First-principles data

* V4WC4 (I4/m): HSEsol+SOC calculated band gap 0.0 eV
* Co2Fe3 (C2/m): r2SCAN meta-GGA density of states within about 0.2 eV of the Fermi level 0.440 states/eV per atom, spin polarisation near the Fermi level -38.23 %, largest spin moment on one atom 2.854 μB
* ordered Na1.5Li0.5Se (P-4m2): GGA-PBEsol lowest optical phonon at the zone centre (negative if imaginary) 80.96 cm⁻¹, mean electronic relative permittivity 4.054, long-wavelength refractive index (mean over directions) 2.014, birefringence (extraordinary less ordinary index) -0.001
* NbMo4Si (Amm2): GGA-PBEsol volume 15 Å³ per atom
* Ta2AlC MAX phase (P63/mmc), +1.2% (10-10) biaxial strain: r²SCAN+SOC volume 14 Å³ per atom
* cubic perovskite strontium metasilicate, -0.8% uniaxial strain parallel to [110]: AM05 calculated smallest direct gap 3.587 eV
* Si (Cmmm): HSE06 hybrid DFT volume 15 Å³ per atom [experiment: Si (Fd-3m): volume 20.02 Å³/atom (diffraction)]
* MgGaN (P4/nmm): BEEF-vdW density of states within about 0.4 eV of the Fermi level 0.080 states/eV per atom
* BiSbAs2 (R3m), ε = +1% along [1-100], all other strain components zero: DFT-LDA (remark: doubtful) mean Fermi velocity 5.281 10⁵ m/s
* Hg2Zn3S4Se (R3m): r²SCAN0 calculated smallest direct gap 2.147 eV
* La3Y2LuSb3As3 (Cm): MACE-MPA-0 (machine-learned potential) lowest optical phonon at the zone centre (negative if imaginary) 70.04 cm⁻¹
* Rb4PdPtH4 (Cmmm): mBEEF energy of formation -0.3 eV per atom
* half-Heusler CuMgBi (F-43m), at 3 GPa: HSE06 hybrid DFT density of states within about 0.2 eV of the Fermi level 0.134 states/eV per atom
* SnZrCl6 (R-3), -0.8% uniaxial strain parallel to [0001]: SOGGA volume 27 Å³ per atom
* TiSiCSn (R3m): PET-OMat-S (machine-learned potential) volume 18 Å³ per atom
* Hf2VCN2 (Imm2): PBEsol+DMFT (remark: not the ground state) largest lasting moment of a d shell in the paramagnet 0.857 μB, largest instantaneous moment of a d shell 1.934 μB, mass enhancement of the quasiparticles 1.979
* diindium trisulfide (In2S3) (C2/c): GGA-PBEsol energy of formation -0.5 eV per atom [experiment: In2S3 (I41/amd): formation enthalpy -355.8 kJ/mol (298 K)]
* YGaCO (R-3m): GGA-PBEsol calculated band gap 0.9 eV
* boron nitride (BN) (F-43m), +2.4% uniaxial strain parallel to [001]: AM05 energy relative to the unstrained cell 7.432 meV/atom, uniaxial stress, positive in tension 17.42 GPa
* anti-NiAs-type rhodium monoboride: r2SCAN meta-GGA volume 10 Å³ per atom
* Ba2ZnAu (P3m1): r2SCAN meta-GGA density 5.407 g/cm³, mean distance to the nearest neighbour 2.949 Å, lattice constant a 4.565 Å, lattice constant c 9.138 Å, mean distance from the Zn site to its 3 nearest neighbours 2.714 Å
* HgZnSSe (R3m), -1.5% (0001) biaxial strain: Stillinger-Weber (force field) lowest optical phonon at the zone centre (negative if imaginary) 40.58 cm⁻¹
* Ta3Nb5AlGaGe2 (P1): AM05 density of states within about 0.4 eV of the Fermi level 0.669 states/eV per atom, energy of mixing from Ta8AlGaGe2 and Nb8AlGaGe2 in the P422 structure -0.652 meV/atom
* ZrGeSiN4 (Imma): r2SCAN meta-GGA energy of formation -0.7 eV per atom